[r2SCAN] hafnon (hafnium(IV) silicate): κ_lat along the a axis at 300 K from the phonon Boltzmann equation in r2SCAN = 19.33 W m⁻¹ K⁻¹, lattice thermal conductivity along the b axis at 300 K (BTE, r2SCAN) = 19.33 W m⁻¹ K⁻¹, lattice thermal conductivity along the c axis at 300 K (BTE, r2SCAN) = 22.20 W m⁻¹ K⁻¹, thermal-conductivity-weighted median phonon mean free path at 300 K from r2SCAN BTE calculations = 88.6 nm, isotropic average of the lattice thermal conductivity tensor at 300 K without isotopic disorder (phonon Boltzmann equation, r2SCAN meta-GGA) = 20.42 W m⁻¹ K⁻¹, proportion of heat-carrying phonon scattering due to four-phonon interactions in an r2SCAN BTE calculation at 300 K = 3.0 % [observed: thermal conductivity 13.3 W/(m K) (polycrystal, 97.6% dense, 303 K, laser flash and hot disk), thermal conductivity 11 W/(m K) (polycrystal, 295 K)]
[r2SCAN] Mg2CdZn2Se5 [Imm2]: calculated density = 4.51 g cm⁻³, energy relative to competing phases = 14 meV/atom, cohesive energy per atom = 3.08 eV per atom
[r²SCAN+rVV10] Au2Sb [P-3m1] (remark: with spin-orbit coupling): energy relative to competing phases = 73 meV/atom
[r²SCAN+rVV10] monoclinic dibarium magnesium disilicate (110) surface: ionisation energy = 5.94 eV
[r²SCANh] Li3Sb2(BO3)3 [P21/c]: static relative permittivity = 22.2
[evGW0] Hf2(CN2)N2 [P-3m1]: computed band gap E_g = 3.88 eV
[r²SCAN+rVV10] Bi3TaO7 [P-1]: largest longitudinal-mode acousto-optic figure of merit = 11.10 10⁻¹⁵ s³/kg, highest value of the Brillouin figure n⁷p²/(ρv) = 309.7 10⁻⁹ m² s/kg, pressure coefficient of the mean refractive index = 9.10 10⁻³ per GPa, maximum stress-optic coefficient = 11.18 per TPa
[r²SCAN+rVV10] SrAl2S4 (strontium thioaluminate) [R-3m]: magnetization M = 0.00 μB per atom
[r2SCAN] ReGe2 [C2/m] (remark: with spin-orbit coupling): energy relative to competing phases = 55 meV/atom
[phonons alone in r²SCAN, at 300 K] Ti3WMo2B4 [Amm2]: electronic mean free path ℓ at T = 300 K calculated with r²SCAN = 9.7 nm
[r2SCAN] BaMnTeO6 [P312]: B_0 = 104 GPa
[Meep, on r²SCAN+rVV10] CaPd6Sn4 [R-3m]: WGP ER (λ = 365 nm) = 20.5 dB, optical transmission through the wire-grid polarizer (WGP) at 365 nm = 64 %
[r²SCAN+rVV10] chalcopyrite MgGeSb2: κ_lat along the a axis at 300 K from the phonon Boltzmann equation in r2SCAN = 8.02 W m⁻¹ K⁻¹, lattice thermal conductivity along the b axis at 300 K (BTE, r2SCAN) = 8.02 W m⁻¹ K⁻¹, lattice thermal conductivity along the c axis at 300 K (BTE, r2SCAN) = 8.11 W m⁻¹ K⁻¹, thermal-conductivity-weighted median phonon mean free path at 300 K from r2SCAN BTE calculations = 168.1 nm, isotropic average of the lattice thermal conductivity tensor at 300 K without isotopic disorder (phonon Boltzmann equation, r2SCAN meta-GGA) = 8.16 W m⁻¹ K⁻¹, proportion of heat-carrying phonon scattering due to four-phonon interactions in an r2SCAN BTE calculation at 300 K = 16.4 %
[r²SCANh] La2Be2O5 (BEL) [C2/c]: ΔE_f = -3.39 eV per atom
[r2SCAN] Ag2Au8In [C2/m]: ΔE_f = -0.06 eV per atom
[Boltzmann equation in r²SCAN+rVV10] La3CuGeSe7 [P63]: Wigner coherence term as a fraction of the total lattice thermal conductivity at 300 K (r2SCAN, Boltzmann transport) = 9.58 %, ratio of maximum to minimum directional lattice thermal conductivity at 300 K from the Boltzmann transport equation with the r2SCAN functional = 1.28, smallest eigenvalue of the κ_L tensor at 300 K (r2SCAN-BTE) = 1.59 W m⁻¹ K⁻¹, mean fractional phonon linewidth at T = 300 K from r²SCAN Boltzmann transport calculations = 1.92 %, orientation-averaged phonon thermal conductivity at 300 K from r²SCAN Boltzmann transport calculations = 1.73 W m⁻¹ K⁻¹